First-principles data

Formula, Symmetry, System, measured, Functional, Remark, Result
tetragonal ordered Mg0.25Cd0.5Zn0.25Te, I-4, -, -, r2SCAN+rVV10, -, largest principal value of the r2SCAN BTE lattice thermal conductivity tensor at 300 K 4.82 W m-1 K-1
orthorhombic Sb2Sc3Se, Immm, -, -, "r2SCAN, for the best-conducting or the mean polarisation", above a zero of ε1 at 0.93 eV that is too damped to count, energy of the lowest-lying plasmon mode for the most conducting or the mean polarization 16.60 eV
monoclinic C3Hf2Zr2, C2/m, (001) slab, -, r2SCAN meta-GGA, -, surface energy 2.1 J/m^2
rhombohedral Ba3O9Ru2, R-3c, -, -, r2SCAN meta-GGA, -, modulus of elasticity in shear 31 GPa; elastic modulus 83 GPa
tetragonal AlTi2Zn, P4/mmm, -, -, r2SCAN meta-GGA, -, maximum magnetic moment on an individual atom 0.86 μB; saturation magnetization 0.00 T; abs(P(E_F)) 0.00 %; energetic preference for ferromagnetism over the lowest-lying alternative ordering -23 meV per magnetic atom
tetragonal Mg30NiO32Zn, P4/mmm, -, -, Boltzmann equation in r2SCAN+U, -, "mean phonon Γ/ω (r2SCAN+U, 300 K) 0.8 %"
orthorhombic zinc silicon nitride, -, -, -, "HSE06, without spin-orbit coupling", -, calculated energy gap of the photodiode's absorbing layer 4.85 eV
orthorhombic N4Ti2Zr, Cmcm, (023) slab, -, r2SCAN meta-GGA, -, work function φ 5.7 eV
monoclinic CdMg2Te3, Cc, (13-3) slab, -, r2SCAN meta-GGA, -, surface energy 0.3 J/m^2
GaAlAsP, I212121, "temperature: 300, mass of: As, mass: 31.0", -, "Boltzmann equation in the hybrid HSE06, with As's mass set to 31", -, "⟨κ_l⟩ (300 K, BTE, HSE06, one element assigned a different mass) 43.24 W m-1 K-1; κ_L along the highest-κ_L direction with one element's mass modified (BTE, HSE06, 300 K) 45.94 W m-1 K-1; smallest principal value of the HSE06 BTE lattice thermal conductivity tensor at 300 K with the mass of one element artificially altered 38.07 W m-1 K-1; κ_ph along the most conductive direction divided by κ_ph along the least conductive at 300 K (Peierls–Boltzmann equation, HSE06, one element's mass artificially changed) 1.21; average κ_L without isotope scattering at 300 K (HSE06 BTE, one element's mass modified) 44.28 W m-1 K-1; mean relative phonon linewidth at 300 K (BTE, HSE06, one element's mass changed) 0.52 %"
orthorhombic Br2I2Nb, Immm, -, -, r2SCAN+rVV10, -, E_f -0.8 eV per atom
trigonal NZr6, P-31m, -, -, r2SCAN meta-GGA, -, modulus of elasticity in shear 57 GPa; elastic modulus 145 GPa
CdGaSbS, Pmn21, -, -, r2SCAN+rVV10, -, E_f -0.5 eV per atom
NaRh6As4, P-6m2, (10-10) surface, -, r2SCAN meta-GGA, -, surface energy 1.4 J/m^2
tetragonal MgSnTe4Tl2, I-42m, -, -, r2SCAN+rVV10, -, calculated E_P at the smallest direct gap 0.00 eV
monoclinic ordered Mg0.4Zn0.6Se0.2S0.8, Cm, -, -, r2SCAN meta-GGA, -, compression modulus 68 GPa
Er2Si2O7, P21/c, -, volume 12.69 Å³/atom (diffraction), r2SCAN meta-GGA, -, mean atomic volume 13 Å3/atom
tetragonal BeHgS2, I-42d, "temperature: 300, carriers: holes, doping: 19", -, r2SCAN meta-GGA, -, "AMSET hole mobility along the second-best axis at 300 K 10 cm² V⁻¹ s⁻¹; relative contribution of polar optical phonons to hole scattering in the pure crystal at 300 K 98 %; hole POP scattering rate at 300 K (undoped crystal) 158.2 per ps; hole mobility at p = 10¹⁹ cm⁻³ and 300 K (AMSET) 20 cm² V⁻¹ s⁻¹; σ (p = 10¹⁹ cm⁻³, 300 K, AMSET) 33 S/cm; p-type PF_max (AMSET, best axis, 300 K) 19.6 μW/(cm K²)"
HfTaAs, Pnma, (001) surface, -, r2SCAN meta-GGA, -, surface energy 1.9 J/m^2
cobalt pentlandite (Co9S8), -, -, -, r2SCAN meta-GGA, -, compression modulus 116 GPa
monoclinic Mg3S2Se, Cc, -, -, r2SCAN meta-GGA, -, largest principal value of the r2SCAN BTE lattice thermal conductivity tensor at 300 K 14.75 W m-1 K-1
trigonal dysprosium oxysulfide, P-3m1, -, -, r2SCAN meta-GGA, -, high-frequency dielectric constant ε_∞ (r2SCAN) 4.78
tetragonal Ru2Si2Th, I4/mmm, -, -, r2SCAN meta-GGA, -, blueshift of the highest-frequency Raman-active mode under 1% linear compression 14.3 cm^-1
orthorhombic BaCuSe3Y, Cmcm, (011) slab, -, r2SCAN meta-GGA, -, surface energy 0.5 J/m^2